{"formula": "GaIn₂TeSe₂", "sg": "P3m1", "case": "[112̄0] axis strained uniaxially by -1.6%", "xc": "r2SCAN+D3(BJ)", "lowest ω_opt(Γ) (< 0 if imaginary) [1/cm]": 12.97}
{"formula": "Ga₂SSeTe", "sg": "Cm", "xc": "HSE06", "theoretical E_gap [eV]": 1.50}
{"formula": "GaCdMg₂Ba", "sg": "I4mm", "xc": "PET-MAD-S 1.6 (machine-learned potential)", "volume [Å³/atom]": 27.6}
{"formula": "Cd₄SSe₂Te", "sg": "R3m", "case": "+2% (101̄0) biaxial strain", "xc": "BEEF-vdW", "volume [Å³/atom]": 31.7}
{"formula": "La2PdIrMg4", "sg": "Amm2", "case": "on the lattice of La2PdIrIn4", "xc": "HSE12+SOC", "theoretical E_gap [eV]": 0.00}
{"formula": "Ga4AlAs5", "sg": "I-4m2", "xc": "PBEsol", "B0 [GPa]": 70}
{"formula": "AlNi₄As₃", "sg": "P6̄m2", "xc": "PBEsol", "volume [Å³/atom]": 13.7}
{"formula": "Cd₅STe₃Se", "sg": "P1", "xc": "PBEsol", "effective mass of electrons [mₑ]": 0.06}
{"formula": "GaCuGe", "sg": "P4/nmm", "xc": "HSE06", "remark": "doubtful: it includes the strain energy of another functional's geometry", "ΔEf [eV per atom]": 0.05}
{"formula": "ZnLuPO", "sg": "R3̄m", "xc": "r2SCAN+D3(BJ)-ATM", "volume [Å³/atom]": 15.6}
{"formula": "Ba₃SiSe₅", "sg": "I4/mcm", "xc": "DD-RSH-CAM+SOC", "theoretical direct band gap [eV]": 2.884, "experiment": "Ba3SiSe5 (orthorhombic, Pnma): band gap = 2.58 eV"}
{"formula": "Al₃AuCa₃Si₂", "sg": "P6̄2m", "xc": "PBEsol", "VRH shear modulus G [GPa]": 59.15, "Hill Young's modulus EH [GPa]": 140.0, "elastic stiffness c11 [GPa]": 139.3, "elastic stiffness c12 [GPa]": 35.90, "elastic stiffness c13 [GPa]": 40.19, "elastic stiffness c33 [GPa]": 153.4}
{"formula": "InCoPtSc", "sg": "F4̄3m", "xc": "rev-vdW-DF2+SOC", "net magnetic moment μ [Bohr magnetons per atom]": 0.27}
{"formula": "GaAlK₂Te₄", "sg": "I4̄2m", "xc": "SevenNet-0 (machine-learned potential)", "lowest ω_opt(Γ) (< 0 if imaginary) [1/cm]": 48.31}
{"formula": "Cu₄IrTa", "sg": "F4̄3m", "xc": "PBEsol", "lowest ω_opt(Γ) (< 0 if imaginary) [1/cm]": 96.93, "electron-phonon interaction constant lambda": 0.122, "electron mean free path at 300 K [nm]": 14.26}
{"formula": "K₂Cs₂RbF₅", "sg": "C2/m", "xc": "PET-MAD-S 1.6 (machine-learned potential)", "volume [Å³/atom]": 22.7}
{"formula": "Mg₅CaGe₂O₂", "sg": "Imm2", "xc": "HSE06", "volume [Å³/atom]": 15.9}
{"formula": "chalcopyrite cadmium tin arsenide", "xc": "r2SCAN", "volumetric mass density [g/cm³]": 5.569, "mean nearest-neighbour distance [Å]": 2.634, "lattice parameter a [Å]": 6.146, "cell length c [Å]": 12.03, "Sn–neighbour distance averaged over the 4 closest atoms [Å]": 2.626, "experiment": "density = 5.72 g/cm³ (chalcopyrite), a = 6.089, c = 11.925 Å (chalcopyrite, 298 K)"}
{"formula": "Ti₅ZrO₃", "sg": "P31m", "xc": "PBEsol+DMFT", "maximum dynamically screened moment of a d shell in the paramagnetic state [μB]": 0.073, "maximum short-time (τ = 0) d-shell moment [μB]": 1.576, "mass enhancement m*/m": 1.195}
{"formula": "TiHfN₂S", "sg": "I4mm", "case": "-0.5% (001) biaxial strain", "xc": "LDA", "remark": "without LO-TO splitting", "highest-frequency Γ mode without LO–TO splitting [1/cm]": 694}
{"formula": "silver gallium telluride (AgGaTe₂)", "sg": "I4̄2d", "xc": "SOGGA", "volume [Å³/atom]": 29.4, "experiment": "volume = 29.51 Å³/atom (diffraction)"}
{"formula": "Sn₂GaLiO₆", "sg": "R3", "xc": "LDA", "remark": "doubtful: it includes the strain energy of another functional's geometry", "ΔEf [eV per atom]": -2.10}
{"formula": "WNbSiC₃", "sg": "P3m1", "case": "+0.8% (101̄0) biaxial strain", "xc": "PBEsol", "lowest ω_opt(Γ) (< 0 if imaginary) [1/cm]": 81.47}
{"formula": "ZrLa₂SrO₆", "sg": "R3", "xc": "PBEsol", "remark": "without LO-TO splitting", "highest-frequency Γ mode without LO–TO splitting [1/cm]": 613}
{"formula": "PbZnSe2", "sg": "R3m", "xc": "r2SCAN+rVV10", "volumetric mass density [g/cm³]": 6.675, "mean nearest-neighbour distance [Å]": 2.563, "lattice parameter a [Å]": 4.040, "cell length c [Å]": 22.73, "average nearest-neighbor distance at the 3-coordinate Zn site [Å]": 2.472}
{"formula": "GaAlZn₂Ag₂Se₆", "sg": "P1", "xc": "HSE06", "ΔEf [eV per atom]": -0.72}
{"formula": "LaSrSbS", "sg": "R3m", "xc": "r2SCAN", "ΔEf [eV per atom]": -1.90}
{"formula": "NiRh₂LaB", "sg": "P4/mmm", "xc": "r2SCAN", "density of electronic states g(E) within roughly 0.2 eV on either side of the Fermi level [states/eV per atom]": 0.165, "isotropically averaged Drude plasma energy [eV]": 2.853, "Drude plasma frequency for light polarized in the basal plane [eV]": 3.123, "Drude ħω_p (c-axis component) [eV]": 2.219, "direction-averaged ρλ [10⁻¹⁶ Ω m²]": 39.73, "ρλ perpendicular to the c-axis [10⁻¹⁶ Ω m²]": 33.98}
{"formula": "BaGa2Te4", "sg": "Cccm", "xc": "HSE06", "theoretical E_gap [eV]": 1.35}
{"formula": "BeRb₄As₂", "sg": "R3̄m", "xc": "PBEsol", "remark": "doubtful", "average high-frequency dielectric constant": 4.788, "direction-averaged n(0)": 2.188}
{"formula": "AlCo₂Si", "sg": "Fm3̄m", "case": "+1.6% (110) biaxial strain, out-of-plane dimension fixed", "xc": "vdW-DF2", "density of electronic states g(E) within roughly 0.2 eV on either side of the Fermi level [states/eV per atom]": 0.344, "mean magnitude of the group velocity on the Fermi surface [10⁵ m/s]": 5.457, "spin polarization around the Fermi energy [%]": 49.43, "largest on-site spin moment [μB]": 0.636, "E(ε) − E(0) [meV per atom]": 6.989, "average of the two in-plane principal stresses (tension taken as positive) [GPa]": 5.775}
{"formula": "Zr2Ir", "sg": "I4/mcm", "xc": "GAM", "lowest ω_opt(Γ) (< 0 if imaginary) [1/cm]": 75.86}